First-principles data

formula & symmetry & functional & V/N [Å³ per atom] & experiment \\
\hline
Li$_{2}$CuVO$_{4}$ & #31 & r2SCAN & 11 & - \\
CoSc9Ga2Ta3Nb9O48 & P2 & r2SCAN & 11 & - \\
Rb$_{2}$AgVTe$_{2}$Se$_{2}$ & #43 & r2SCAN+rVV10 & 34 & - \\
Hg3Mo8Se16 & P-3m1 & r2SCAN+rVV10 & 22 & - \\
KClF & #139 & r2SCAN & 22 & - \\
Hf$_{18}$Sn$_{5}$SbO$_{48}$ & #3 & r2SCAN & 12 & - \\
Li$_{8}$Sr$_{3}$Ca$_{3}$CuP$_{3}$N$_{12}$ & #4 & HSE06 & 12 & - \\
Ba$_{3}$Bi$_{2}$(PO$_{4}$)$_{4}$ & #15 & HSE06 & 15 & volume = 14.60 Å³/atom (diffraction) \\
Cu12Hg5CdIn11BS30 & P1 & r2SCANh & 22 & - \\
HfTa$_{2}$C$_{3}$ & #63 & r2SCAN & 12 & - \\
Co$_{4}$Pt$_{23}$ & #162 & r2SCAN & 15 & - \\
HgBe$_{31}$Te$_{32}$ & #215 & r2SCAN & 23 & - \\
LaMnSbO6 & P312 & r2SCAN+U & 13 & - \\
Zn$_{7}$In$_{5}$N$_{8}$ & #156 & r2SCAN & 16 & - \\
Cs$_{2}$Au & #136 & r2SCANh & 67 & - \\
Nb$_{7}$Co$_{6}$Au$_{8}$Sn$_{7}$ & #38 & r2SCAN+rVV10 & 17 & - \\
GeTeO$_{4}$ & #11 & HSE06 & 16 & - \\
K$_{2}$GaIO$_{6}$ & #225 & r2SCAN & 12 & - \\
BeCdSi$_{2}$As$_{4}$ & #82 & r2SCAN & 21 & - \\
Cs$_{2}$Sr$_{3}$Ti$_{4}$O$_{11}$F$_{2}$ & #38 & r2SCAN+rVV10 & 14 & - \\
Li2CoO3 & C2/m & r2SCANh & 8 & - \\
La$_{6}$(NH$_{2}$)$_{2}$As$_{5}$ & #12 & rev-vdW-DF2 & 22 & - \\
Ta$_{2}$NbVC$_{4}$ & #59 & r2SCAN & 11 & - \\
Tl$_{3}$Zr$_{6}$N$_{4}$ & #194 & r2SCAN & 17 & - \\
Th$_{2}$TaVN$_{6}$ & #14 & r2SCAN & 12 & - \\
BaCu2SiTe4 & P3121 & r2SCAN & 30 & - \\
Ho$_{2}$Ni$_{2}$Cu & #71 & r2SCAN & 17 & - \\
Li2Sn3Br8 & P-1 & HSEsol & 30 & - \\
VWO$_{5}$ & #12 & r2SCAN+U+rVV10 & 13 & - \\
AlRhBr$_{2}$Cl$_{4}$ & #2 & r2SCAN+rVV10 & 26 & - \\
Cu(NO$_{3}$)$_{2}$ & #36 & r2SCAN+U+rVV10 & 13 & Cu(NO3)2 (Pmn21): volume = 12.92 Å³/atom (diffraction) \\
ordered Ba$_{0.5}$Sr$_{0.5}$H$_{2}$ & #123 & r2SCAN & 19 & - \\